Calculated properties

- Mg2CdO3 (P-3m1): r2SCAN theoretical energy gap 2.73 eV
- K2TeBr4 (I4/mmm): r2SCAN+rVV10 theoretical energy gap 1.89 eV
- beta-Ga2O3: GW (G₀W₀@HSE06) theoretical energy gap 5.41 eV; vs observed: band gap = 4.8 eV
- (BrOF2)(PF6) (Pna2_1): HSE06 theoretical energy gap 5.73 eV
- CuGaSnS4 (I-4): HSE06 theoretical energy gap 2.09 eV
- YCoSn (Pnma): r2SCAN theoretical energy gap 0.00 eV
- NaClF4 (I4/mcm): HSE06 theoretical energy gap 5.28 eV
- Sr10O(PO4)6 (P3): r2SCAN theoretical energy gap 3.25 eV
- Li4BaBi2 (R-3m): HSE06 theoretical energy gap 0.86 eV
- 3R-CuInO2: HSE06 theoretical energy gap 1.69 eV
- Sr5Mn5O13 (P4/m): r2SCAN theoretical energy gap 0.74 eV
- AgAsO2 (P2_1): HSE06 theoretical energy gap 3.63 eV
- GaAsSe3 (Cmc2_1): HSE06 theoretical energy gap 0.90 eV
- ZnTi6N4 (Cmcm): r2SCAN theoretical energy gap 0.00 eV
- NaCaP (F-43m): HSE06 theoretical energy gap 2.58 eV
- Fe14ZnGe (Cmmm): r2SCAN theoretical energy gap 0.00 eV
- SiO2 (C2/m): HSE06 theoretical energy gap 7.65 eV; vs observed: SiO2 (α-quartz, P3121): band gap = 8.9 eV
- AlN: HSE06 theoretical energy gap 5.65 eV; vs observed: band gap = 6.0 eV (wurtzite, 300 K)
- TiIrSb (P4/nmm): r2SCAN theoretical energy gap 0.00 eV; vs observed: TiIrSb (F-43m): optical gap = 2.4 eV (diffuse reflectance)
- ZnGeN2 (I-42d): r2SCAN theoretical energy gap 1.98 eV; vs observed: ZnGeN2 (Pna21): band gap = 3.4 eV (photoluminescence)
- Li2CdSiS4 (Pmn2_1): HSE06 theoretical energy gap 3.86 eV; vs observed: band gap = 3.76 eV
- Te2Se (P63mc): vdW-DF-cx (remark: without spin-orbit coupling) theoretical energy gap 0.24 eV
- LiCaSb (Pnma): r2SCAN+rVV10 theoretical energy gap 0.94 eV
- Ag3PSe4 (Pmn2_1): HSE06 theoretical energy gap 1.41 eV